Simulation summary

RuPd2Co3Si3 (No. 38), +2.25% shear strain between [001] and [100] / DFT-PBEsol / mean distance to the nearest neighbour 2.307 Å / shortest distance from Ru to its first shell of neighbours 2.381 Å / longest distance from Ru to its first shell of neighbours 3.049 Å
monoclinic LiYO2 (P21/c) / DFT-PBE / shortest distance from Li to its first shell of neighbours 1.902 Å / longest distance from Li to its first shell of neighbours 1.999 Å
LiRhAl2 (No. 225), +1% biaxial strain in the (001) plane / PET-OMat-S (machine-learned potential) (remark: without LO-TO splitting) / top optical phonon 437 cm-1
FeVO4 (F222), on the lattice of FeNbO4 / DFT-PBE / density of states within about 0.4 eV of the Fermi level 0.162 states/eV per atom / largest spin moment on one atom 3.581 μB; vs expt.: unstrained FeVO4 (P-1): ordered moment = 4.51 μB (for Fe, the largest of three sites, along the ellipse's major axis, at 2 K, by neutron diffraction)